[HSE06] In2Ga3Al3As8 (No. 156), ordered P3m1 structure with 40% unlike-atom pairs: theoretical bandgap energy = 1.00 eV
[DD-RSH-CAM] C10H15N3S8 (No. 1): theoretical bandgap energy = 3.96 eV
[optB88-vdW] CdTl4P4Se (R3m): theoretical bandgap energy = 0.00 eV
[PBEsol] Sn5SSe3Te (No. 160), at a pressure of 3 GPa: theoretical bandgap energy = 0.00 eV
[r2SCAN] C6H12Te2 (No. 2), at the lattice parameters of C6H12Se2: theoretical bandgap energy = 1.13 eV
[AM05] WAsS5 (C2/c), on the lattice of WPS5: theoretical bandgap energy = 0.00 eV
[GW (G0W0 from r2SCAN)] C16H22O8 (No. 2), at a pressure of 1 GPa: theoretical bandgap energy = 5.33 eV
[PBEsol] Ge3Si2C (No. 156), -1% (10-10) biaxial strain: theoretical bandgap energy = 0.00 eV
[HSE06] PbMnWO6 (No. 149), at the lattice parameters of BaMnWO6: theoretical bandgap energy = 2.48 eV
[HSE06] La6Al2NO (No. 225): theoretical bandgap energy = 0.00 eV
[GW (G0W0 from PBE)] AsCl3 (No. 148), at a pressure of 2 GPa: theoretical bandgap energy = 5.60 eV
[HSE06] K2HgSnS4 (No. 5) (remark: doubtful: it relaxed to a cell whose proportions differ from the given one's by over 8%): theoretical bandgap energy = 2.74 eV
[HSE06+D3(BJ)] C4H12Ge (No. 62), at the lattice parameters of C4H12Si: theoretical bandgap energy = 6.92 eV
[optPBE-vdW] BaCaZn2Sn2 (No. 44), at a pressure of 1 GPa: theoretical bandgap energy = 0.00 eV
[PBEsol+U] KCuF6 (No. 148): theoretical bandgap energy = 0.78 eV
[LDA] C12H6N2O2S (No. 14): theoretical bandgap energy = 2.11 eV
[HSE06] La10Ag8ZnPt (I4/mmm): theoretical bandgap energy = 0.00 eV
[WC] CoRu2Sb (No. 225): theoretical bandgap energy = 0.00 eV
[LDA] Zn3Hg3S4Te2 (P3m1), on the lattice of Cd3Hg3S4Te2: theoretical bandgap energy = 0.00 eV
[HSE06] CoPt4Zn (No. 123): theoretical bandgap energy = 0.00 eV
[AM05] HfFe2Pd9 (No. 123), +2% (110) biaxial strain: theoretical bandgap energy = 0.00 eV
[PBEsol] Cd2Mg4S5Se (No. 156), +3% shear deformation between [11-20] and [0001]: theoretical bandgap energy = 1.26 eV
[PBEsol+DMFT] OsPt6Ni (No. 123): theoretical bandgap energy = 0.00 eV
[HISS] Nb2Sn3Te10 (C2/m): theoretical bandgap energy = 0.00 eV
[r2SCANh] Ga4Al2PSb5 (R3), -4.5% biaxial strain in the (10-10) plane (remark: doubtful: the step to a band edge, which was taken from another method's bands, may not hold here): theoretical bandgap energy = 0.47 eV
[HSE06+D3(BJ)] C11H12FIN4O3 (P1), at 0.5 GPa: theoretical bandgap energy = 3.84 eV
[HSE06] Sr2SnO4 (No. 64): theoretical bandgap energy = 4.61 eV [measured: optical gap = 4.6 eV (roughly, at an unstated temperature, by optical absorption)]
[HSE06] HgZnSe2 (No. 8): theoretical bandgap energy = 0.74 eV
[HSE06] InAlW2O8 (No. 164): theoretical bandgap energy = 5.29 eV
[HSE06] NaCa4Ta3O12 (No. 229): theoretical bandgap energy = 4.69 eV
[PBEsol] Re4Fe2PtNi3 (No. 99), at the lattice parameters of Mn4Fe2PtNi3: theoretical bandgap energy = 0.00 eV
[r2SCAN] SrCaRh2O6 (No. 12): theoretical bandgap energy = 0.00 eV